{"formula": "Ge2Si", "sg": "P3m1, trigonal", "case": "neutral vacant Ge site (Va_Ge) (site 8 of 8), 36-atom cell", "xc": "HSE", "remark": "doubtful: a missing or small moment may come from starting with too little spin, or none", "net μ_spin per cell [μB]": 0.000, "largest local magnetic moment (spin contribution) [μB]": 0.000}
{"formula": "Li8H6O6BrCl", "sg": "Pm", "xc": "GGA-PBE", "remark": "doubtful", "directional harmonic mean hole mass ⟨1/m_h*⟩⁻¹ [mₑ]": 3.477}
{"formula": "BaHfZn2", "sg": "P4/mmm, tetragonal", "case": "substitutional Zr on the Hf site (Zr_Hf), 1 in 8", "xc": "GGA-PBEsol", "density of states N(E) averaged over approximately E_F ± 0.4 eV [states/eV per atom]": 0.639}
{"formula": "ScInO3", "sg": "R3c", "case": "neutral O vacancy, 40-atom cell", "xc": "HSEsol", "computed widest gap in the density of states around E_F [eV]": 2.872, "computed highest occupied to lowest unoccupied eigenvalue gap [eV]": 2.872}
{"formula": "Ga6PAs5", "sg": "P3m1, trigonal", "xc": "GGA-PBEsol", "elastic stiffness coefficient c13 [GPa]": 29.80, "elastic stiffness coefficient c33 [GPa]": 160.8, "elastic stiffness coefficient c44 [GPa]": 35.83, "ν_H": 0.245, "empirical Vickers hardness estimate [GPa]": 6.679}
{"formula": "TiSi", "case": "(010)-oriented slab, about 8 Å thick, with W for the outermost Ti", "xc": "GGA-PBEsol", "work function Φ [eV]": 4.4}
{"formula": "β-Si3N4", "sg": "P63/m", "case": "(0001) surface, 7.3 Å film", "experimental value": "Si3N4 (phase not stated): mean surface energy 1.8 J/m² (clean powder surface)", "xc": "SevenNet-l3i5+D3(BJ) (machine-learned potential)", "surface energy per unit area [J/m^2]": 3.1}
{"formula": "Lu2IrAgBi2", "sg": "R3m", "case": "Co substituting for Ir, 1 in 4", "xc": "GGA-PBE", "density of states N(E) averaged over approximately E_F ± 0.4 eV [states/eV per atom]": 0.170}
{"formula": "TiO2(001)", "sg": "Pnma, orthorhombic", "case": "9.1 Å film", "experimental value": "TiO2 (P42/mnm): ionisation energy 7.36 eV (single crystal, (001) face, photoelectron spectroscopy)", "xc": "HSE", "ionisation energy [eV]": 7.6}
{"formula": "Ti2ZrRuO8", "sg": "Immm", "xc": "r²SCAN", "remark": "doubtful: it includes the strain energy of another functional's geometry", "formation energy per atom [eV atom⁻¹]": -2.8}
{"formula": "cubic perovskite CsCaCl3", "sg": "Pm-3m", "xc": "GGA-PBE", "computed electronic band gap [eV]": 5.3}
{"formula": "RuIr", "sg": "P-6m2", "xc": "DFT-LDA", "density of states N(E) averaged over approximately E_F ± 0.2 eV [states/eV per atom]": 0.866, "average electron speed at the Fermi level [10⁵ m/s]": 5.618}
{"formula": "monoclinic NaOH", "sg": "P21/m", "xc": "PBE0", "computed widest gap in the density of states around E_F [eV]": 5.591, "computed highest occupied to lowest unoccupied eigenvalue gap [eV]": 5.591}
{"formula": "CrFe2", "sg": "Fmmm, orthorhombic", "xc": "PET-OMat-S (machine-learned potential)", "remark": "not the ground state", "formation energy per atom [eV atom⁻¹]": 0.0}
{"formula": "Zr5AsSb3", "sg": "P63/mcm, hexagonal", "xc": "MACE-MPA-0 (machine-learned potential)", "atomic volume [Å³ per atom]": 21}
{"formula": "Rb5H4Cl", "sg": "I4/mmm", "case": "(001) surface, 12.4 Å film", "xc": "DFT-LDA", "computed electronic band gap [eV]": 2.5}